Calculated properties

Y₆Zn₃AlGa₂ (space group Immm, orthorhombic), +3.6% strain along the [001] axis, no transverse cell relaxation by r²SCAN (remark: without LO-TO splitting) -> top zone-centre optical mode 257 1/cm
KPtO₆I (space group P312, trigonal), (11-20)-plane biaxial strain: +1.5% by r²SCAN (remark: without LO-TO splitting) -> top zone-centre optical mode 664 1/cm
Au₄Si (space group I-42m, tetragonal), -4.5% strain along the [110] axis, no transverse cell relaxation by r²SCAN (remark: without LO-TO splitting) -> top zone-centre optical mode 346 1/cm
MgPtPd₂ (space group P4/mmm, tetragonal), (001)-plane biaxial strain: +1% by PBEsol (remark: without LO-TO splitting) -> top zone-centre optical mode 272 1/cm
Nb3As (space group Pm-3n) by PBEsol (remark: without LO-TO splitting) -> top zone-centre optical mode 276 1/cm
SrMgInZn (space group R3m, rhombohedral) by HSE06 (remark: without LO-TO splitting) -> top zone-centre optical mode 248 1/cm
TiSi₅C₆ (space group P3m1, trigonal) by PET-OMat-S (machine-learned potential) (remark: without LO-TO splitting) -> top zone-centre optical mode 883 1/cm
Li₃Lu₂ScSe₆ (space group P-31m, trigonal) by r²SCAN (remark: without LO-TO splitting) -> top zone-centre optical mode 335 1/cm
Ga₅P₂As₂Sb (space group R3m, rhombohedral), +1% biaxial strain parallel to (10-10), zero out-of-plane strain by r²SCAN (remark: without LO-TO splitting) -> top zone-centre optical mode 359 1/cm
CuCNS (space group P63mc), -0.5% biaxial strain in the (10-10) plane by PBEsol (remark: without LO-TO splitting) -> top zone-centre optical mode 2174 1/cm; vs observed: unstrained CuCNS (3-layer polytype, R3m): highest zone-centre phonon = 2173 cm⁻¹ (powder, Raman)
BiGaF₆ (space group R-3, rhombohedral), at the lattice parameters of BiInF₆ by r²SCAN (remark: without LO-TO splitting) -> top zone-centre optical mode 587 1/cm
ZrCuSiAs-type LaZnAsO (space group P4/nmm) by SevenNet-0 (machine-learned potential) (remark: without LO-TO splitting) -> top zone-centre optical mode 462 1/cm
Sc₃Sb₂ (space group R-3m, rhombohedral), at the lattice parameters of Sc₃Bi₂ by HSE06 (remark: without LO-TO splitting) -> top zone-centre optical mode 274 1/cm
Si₃CGe₂ (space group I-4m2, tetragonal) by LDA (remark: without LO-TO splitting) -> top zone-centre optical mode 591 1/cm
CuSnF₆ (space group P-1, triclinic) by PBEsol (remark: without LO-TO splitting) -> top zone-centre optical mode 581 1/cm
RbAlAsH (space group P3m1, trigonal) by PBEsol (remark: without LO-TO splitting) -> top zone-centre optical mode 1603 1/cm
TiCo₂Ge (space group Fm-3m, cubic), (110)-plane biaxial strain: -1% by r²SCAN (remark: without LO-TO splitting) -> top zone-centre optical mode 276 1/cm
Zr4NiCu (space group Cmmm) by PBEsol (remark: without LO-TO splitting) -> top zone-centre optical mode 219 1/cm
Co₃Si (space group P6₃/mmc, hexagonal), (10-10)-plane biaxial strain: +1% by PBEsol (remark: without LO-TO splitting) -> top zone-centre optical mode 357 1/cm
ordered Hf₀.₅Ti₀.₅Au (space group P4mm, tetragonal), -2.25% biaxial strain parallel to (001), zero out-of-plane strain by PBEsol (remark: without LO-TO splitting) -> top zone-centre optical mode 272 1/cm
In3Al2P2Sb3 (space group R3m) by PBEsol (remark: without LO-TO splitting) -> top zone-centre optical mode 400 1/cm
tetradymite-type Bi₂Se₂Te, +1.5% biaxial strain parallel to (0001), zero out-of-plane strain by LDA (remark: without LO-TO splitting) -> top zone-centre optical mode 161 1/cm; vs observed: unstrained Bi2Se2Te (rhombohedral tetradymite-type, R-3m): highest zone-centre phonon = 159 cm⁻¹ (300 K, polarised micro-Raman)
In₃BAs₄ (space group Pmm2, orthorhombic) by MACE-MPA-0 (machine-learned potential) (remark: without LO-TO splitting) -> top zone-centre optical mode 442 1/cm
Ba₅Sb₂OS (space group P4/mmm, tetragonal) by HSE06 (remark: without LO-TO splitting) -> top zone-centre optical mode 261 1/cm